Calculated properties

[PBE0@PBE] rock-salt SrTe (Fm-3m), +2.4% biaxial strain in the (110) plane, other dimensions held: theoretical lowest direct bandgap = 3.917 eV; vs expt.: unstrained SrTe (Fm-3m): smallest direct gap 3.6 eV (optical spectroscopy)
[DFT-PBEsol] zincite (ZnO), at p = 8 GPa: V/N = 11.2 Å³/atom; vs expt.: ZnO (P63mc) at ambient pressure: volume 11.90 Å³/atom (293 K, diffraction)